MS2 run on rhombohedral ordered HfGa0.5Al1.5 (R-3m) (remark: doubtful: it includes the strain energy of another functional's geometry) finished: ΔE_f = -0.46 eV atom⁻¹
mBJ run on rhombohedral TlTaF6 (R-3m) finished: calculated E_g (direct) = 6.231 eV
r2SCAN run on Na2Li2SSe (P4mm) finished: mean atomic volume = 18.6 Å^3/atom
PBEsol run on rhombohedral Ga3B4P7 (R3m) (remark: without LO-TO splitting) finished: maximum zone-center phonon frequency (no LO-TO splitting) = 750 cm-1
r2SCAN run on rhombohedral TlScF6 (R-3), uniaxial strain ∥ [0001]: +3.6% (remark: doubtful: two programs disagree under PBEsol) finished: mean atomic volume = 15.0 Å^3/atom
PET-OMat-S (machine-learned potential) run on γ''-NbNi3 (I4/mmm), uniaxial strain ∥ [001]: -1% (remark: without LO-TO splitting) finished: maximum zone-center phonon frequency (no LO-TO splitting) = 243 cm-1
PBEsol run on Ga2Ge2O7 (C2/m) finished: conduction-band effective mass = 0.26 m₀
PET-OMat-S (machine-learned potential) run on cubic HfMnAuRh (F-43m) finished: lowest zone-center optical phonon frequency (negative if imaginary) = 62.88 cm-1
r2SCAN+D4 run on rhombohedral LiCa2AgBr6 (R3) finished: conduction-band effective mass = 0.41 m₀
PET-OMat-S (machine-learned potential) run on tetragonal Ni5PtCo2 (I4/mmm) finished: v_t (polycrystal) = 2.985 km s⁻¹, Θ_D (elastic) = 438.4 K
r2SCAN run on 1T-TiSe2, +3.6% strain along [11-20], no Poisson relaxation finished: density of states within about 0.2 eV of the Fermi energy = 0.213 states/eV per atom, average Fermi velocity = 2.778 10⁵ m/s
PET-OMAD-S (machine-learned potential) run on InGaP2 (C2/m) finished: max. Γ phonon freq. (computed cell) = 312.4 cm-1
vdW-DF-C09 run on orthorhombic K2NaLiSSe (Pmm2), -0.5% biaxial strain parallel to (100) finished: ΔE vs. the undeformed cell = 0.222 meV per atom, average in-plane stress (σ_xx + σ_yy)/2 (tensile > 0) = -0.287 GPa
PBEsol run on monoclinic CsKAuP (P2_1/m), at 4 gigapascals (remark: doubtful) finished: mean high-frequency relative permittivity = 8.888, n_avg (long-wavelength limit, mean over directions) = 2.981
HSE06 run on AgAlS2 (P3m1), +3.38% shear strain between [0001] and [11-20] finished: calculated band gap = 2.85 eV; vs experiment: unstrained AgAlS2 (I-42d): band gap = 3.13 eV (single crystal, room-temperature gap)
r2SCAN run on NaCl-type MgTe finished: Poisson's ratio (Hill) = 0.224, longitudinal acoustic velocity (polycrystalline average) = 4.474 km s⁻¹, v_t (polycrystal) = 2.669 km s⁻¹, Θ_D (elastic) = 295.9 K
HSE06 run on tetragonal Au2ZnSnTe4 (I-42m), constrained to the Ag2ZnSnTe4 lattice finished: density of states within about 0.2 eV of the Fermi energy = 0.035 states/eV per atom
r2SCAN run on tetragonal MgCdHg2Se4 (I-42m) (remark: doubtful: two programs disagree under PBEsol) finished: directionally averaged lattice thermal conductivity κ_L at 300 K = 0.918 W/(m·K), in-plane (⊥ c) lattice thermal conductivity at 300 K = 1.039 W/(m·K), κ_L along the c axis at 300 K = 0.677 W/(m·K), mean κ_lat of the monoisotopic crystal at T = 300 K = 0.924 W/(m·K)
PBEsol run on cubic CsK3AuCl3 (Pm-3m) (remark: doubtful) finished: harmonic mean of the directional hole effective masses = 6.299 m₀
WC run on defect stannite ZnGa2Se4 (I-42m) finished: mean atomic volume = 23.5 Å^3/atom
PBEsol run on rhombohedral K3AuC4N4 (R3c) finished: G_H = 5.19 GPa, VRH Young's modulus = 13.99 GPa, elastic constant C11 = 21.00 GPa, elastic constant C12 = 10.34 GPa, elastic constant C13 = 12.15 GPa
LDA run on tetragonal BaMg2AgAu (I4mm) finished: mean atomic volume = 24.1 Å^3/atom
r2SCAN run on orthorhombic ordered Cd0.5Zn0.5Te (Pmc2_1), +1.5% [100]/[001] shear strain (remark: without LO-TO splitting) finished: maximum zone-center phonon frequency (no LO-TO splitting) = 176 cm-1
PET-MAD-S 1.6 (machine-learned potential) run on Rb4CdP2 (R-3m) finished: G_H = 6.04 GPa, VRH Young's modulus = 16.02 GPa, elastic constant C11 = 24.30 GPa, elastic constant C12 = 11.23 GPa, elastic constant C13 = 9.32 GPa, elastic constant C33 = 31.31 GPa
r2SCAN run on Cu2InAlS4 (I-42m), -4.5% uniaxial strain along [001] finished: lowest zone-center optical phonon frequency (negative if imaginary) = 70.63 cm-1
HISS run on cubic AuLi3 (Pm-3m) (remark: without LO-TO splitting) finished: maximum zone-center phonon frequency (no LO-TO splitting) = 408 cm-1
HSE06+D3(BJ) run on monoclinic Cu2SbNS8 (C2) finished: calculated E_g (direct) = 1.746 eV, harmonic mean of the directional hole effective masses = 1.210 m₀, G_H = 9.27 GPa, VRH Young's modulus = 24.24 GPa, Poisson's ratio (Hill) = 0.307
LDA run on tetragonal Hf2Ru (P4/mmm) finished: ΔE_f = -0.53 eV atom⁻¹
HISS+SOC run on Ba2CaAl (P4/mmm), on the lattice of Sr2CaAl finished: calculated band gap = 0.00 eV
r2SCAN run on monoclinic BaSr2CaS4 (P2/m) (remark: without LO-TO splitting) finished: maximum zone-center phonon frequency (no LO-TO splitting) = 266 cm-1
PET-OMAD-S (machine-learned potential) run on hexagonal TiMo2GaC2 (P6_3/mmc) finished: lowest zone-center optical phonon frequency (negative if imaginary) = 63.84 cm-1
r2SCAN+D3(BJ)-ATM run on Sr3CaRh4Sn4 (I4mm) finished: density of states within about 0.4 eV of the Fermi energy = 0.667 states/eV per atom, mixing energy relative to SrRhSn and CaRhSn in the P4/nmm structure = 3.469 meV per atom